Computed values

rVV10 gives Re2C (P63/mmc) an effective isotropic shear modulus μ of 253 GPa, an isotropic modulus of elasticity E of 622 GPa, an isotropic Poisson's ratio of 0.227, an elastic tensor component C11 of 690 GPa, an elastic tensor component C12 of 207 GPa and an elastic tensor component C13 of 188 GPa.
r2SCAN gives rocksalt europium(II) selenide an effective isotropic shear modulus μ of 34.1 GPa, an isotropic modulus of elasticity E of 82.2 GPa, an isotropic Poisson's ratio of 0.205, an elastic tensor component C11 of 121 GPa, an elastic tensor component C12 of 9.3 GPa and an elastic tensor component C13 of 9.3 GPa. Experiment gives it a C11 of 116 GPa (cubic, 77 K) and a C12 of 12 GPa (cubic, 77 K).
vdW-DF-cx gives CsCl-type TiFe an effective isotropic shear modulus μ of 103 GPa, an isotropic modulus of elasticity E of 266 GPa, an isotropic Poisson's ratio of 0.288, an elastic tensor component C11 of 414 GPa, an elastic tensor component C12 of 106 GPa and an elastic tensor component C13 of 106 GPa. In the lab, it shows a C11 of 310 GPa (B2 (CsCl type), ultrasonic resonance and velocity) and a C12 of 86 GPa (B2 (CsCl type), ultrasonic resonance and velocity).
optB88-vdW gives C15 NbCr2 an effective isotropic shear modulus μ of 51.5 GPa, an isotropic modulus of elasticity E of 144 GPa, an isotropic Poisson's ratio of 0.396, an elastic tensor component C11 of 289 GPa, an elastic tensor component C12 of 202 GPa and an elastic tensor component C13 of 202 GPa. When it is measured, the shear modulus is 81.7 GPa (experiment quoted from Thoma et al. 1997), the Young's modulus is 214.1 GPa (experiment quoted from Chu et al. 1995) and the Poisson's ratio is 0.34 (experiment quoted from Chu et al. 1995).
r2SCAN+rVV10 gives half-Heusler hafnium nickel tin (F-43m, No. 216) an effective isotropic shear modulus μ of 88.7 GPa, an isotropic modulus of elasticity E of 220 GPa, an isotropic Poisson's ratio of 0.242, an elastic tensor component C11 of 273 GPa, an elastic tensor component C12 of 77.1 GPa and an elastic tensor component C13 of 77.1 GPa. When HfNiSn (F-43m) is measured, the shear modulus is 65.9 GPa (half-Heusler, isotropic polycrystal, printed as c44, RUS), the Young's modulus is 161.1 GPa (half-Heusler, polycrystal, RUS) and the Poisson's ratio is 0.223 (half-Heusler, polycrystal, RUS).
PBE predicts that η-Ti4Ni2O has an effective isotropic shear modulus μ of 73.0 GPa, an isotropic modulus of elasticity E of 192 GPa, an isotropic Poisson's ratio of 0.313, an elastic tensor component C11 of 271 GPa, an elastic tensor component C12 of 121 GPa and an elastic tensor component C13 of 121 GPa. When Ti4Ni2O (phase not stated) is measured, the Young's modulus is 261.9 GPa (reaction phase in brazed joint, nanoindentation).
RPBE predicts that infinite-layer LaNiO2 has an effective isotropic shear modulus μ of 56.0 GPa, an isotropic modulus of elasticity E of 147 GPa, an isotropic Poisson's ratio of 0.316, an elastic tensor component C11 of 259 GPa, an elastic tensor component C12 of 120 GPa and an elastic tensor component C13 of 58.3 GPa.
LDA predicts that fcc palladium hydride has an effective isotropic shear modulus μ of 47.8 GPa, an isotropic modulus of elasticity E of 134 GPa, an isotropic Poisson's ratio of 0.399, an elastic tensor component C11 of 260 GPa, an elastic tensor component C12 of 200 GPa and an elastic tensor component C13 of 200 GPa.
LDA gives rutile-type nickel difluoride an effective isotropic shear modulus μ of 41.2 GPa, an isotropic modulus of elasticity E of 113 GPa, an isotropic Poisson's ratio of 0.372, an elastic tensor component C11 of 165 GPa, an elastic tensor component C12 of 142 GPa and an elastic tensor component C13 of 120 GPa. In the lab, it shows a shear modulus of 45.9 GPa, a Poisson's ratio of 0.331 (rutile, 300 K, Hill average from single-crystal elastic constants, ultrasonic pulse), a C11 of 145 GPa (300 K, ultrasonic pulse superposition), a C12 of 110.4 GPa (300 K, ultrasonic pulse superposition) and a C13 of 90.9 GPa (300 K, ultrasonic pulse superposition).
HSEsol predicts that scheelite-type PbWO4 (I41/a) has an effective isotropic shear modulus μ of 26.9 GPa, an isotropic modulus of elasticity E of 72.5 GPa, an isotropic Poisson's ratio of 0.345, an elastic tensor component C11 of 119 GPa, an elastic tensor component C12 of 74.9 GPa and an elastic tensor component C13 of 55.3 GPa.
r2SCAN0 predicts that rocksalt rubidium chloride has an effective isotropic shear modulus μ of 8.51 GPa, an isotropic modulus of elasticity E of 21.9 GPa, an isotropic Poisson's ratio of 0.286, an elastic tensor component C11 of 40.7 GPa, an elastic tensor component C12 of 5.2 GPa and an elastic tensor component C13 of 5.2 GPa. In the lab, it shows a shear modulus of 7.63 GPa, a Young's modulus of 21 GPa (cubic, polycrystal, 293 K), a Poisson's ratio of 0.297 (rock salt, 295 K, Hill average from single-crystal stiffnesses, ultrasonic pulse), a C11 of 36.24 GPa (cubic, single crystal, 300 K) and a C12 of 6.1 GPa (rock salt, single crystal).
PBEsol predicts that α-tin has an effective isotropic shear modulus μ of 22.3 GPa, an isotropic modulus of elasticity E of 56.7 GPa, an isotropic Poisson's ratio of 0.273, an elastic tensor component C11 of 62.4 GPa, an elastic tensor component C12 of 31.3 GPa and an elastic tensor component C13 of 31.3 GPa. As measured, Sn (Fd-3m) has a C11 of 69 GPa (cubic, single crystal) and a C12 of 29.3 GPa (gray tin). As measured, Sn (I41/amd) has a Young's modulus of 50 GPa (293 K, annealed). As measured, Sn (beta (white tin), I41/amd) has a Poisson's ratio of 0.33. As measured, Sn (tetragonal, I41/amd) has a shear modulus of 20.4 GPa (polycrystal).
rVV10 predicts that orthorhombic ferric oxychloride (FeOCl) (Pmmn, No. 59) has an effective isotropic shear modulus μ of 25.4 GPa, an isotropic modulus of elasticity E of 63.9 GPa, an isotropic Poisson's ratio of 0.259, an elastic tensor component C11 of 124 GPa, an elastic tensor component C12 of 55.6 GPa and an elastic tensor component C13 of 19.9 GPa.
r2SCAN+D4 gives NASICON-type RbTi2(PO4)3 an effective isotropic shear modulus μ of 62.3 GPa, an isotropic modulus of elasticity E of 161 GPa, an isotropic Poisson's ratio of 0.291, an elastic tensor component C11 of 178 GPa, an elastic tensor component C12 of 73.1 GPa and an elastic tensor component C13 of 111 GPa.
r2SCAN+rVV10 predicts that spessartine (Mn3Al2Si3O12) has an effective isotropic shear modulus μ of 95.2 GPa, an isotropic modulus of elasticity E of 243 GPa, an isotropic Poisson's ratio of 0.278, an elastic tensor component C11 of 315 GPa, an elastic tensor component C12 of 117 GPa and an elastic tensor component C13 of 117 GPa. Experimentally, it has a shear modulus of 93.35 GPa (garnet, single crystal, 298 K, Hill average of single-crystal constants, resonance), a Poisson's ratio of 0.274 (garnet, 298 K, Hill average from single-crystal constants, resonance), a C11 of 309.5 GPa (spessartite, garnet, single crystal, 298 K, 95 mol% spessartite) and a C12 of 114 GPa (295 K, Brillouin scattering).
r2SCAN+D3 gives CsCl-type LaAg (Pm-3m, No. 221) an effective isotropic shear modulus μ of 18.3 GPa, an isotropic modulus of elasticity E of 49.7 GPa, an isotropic Poisson's ratio of 0.357, an elastic tensor component C11 of 74.1 GPa, an elastic tensor component C12 of 49.6 GPa and an elastic tensor component C13 of 49.6 GPa. Experimentally, LaAg (Pm-3m) has a C11 of 60.3 GPa (270 K, elastic constant measurement) and a C12 of 43.2 GPa (270 K, elastic constant measurement).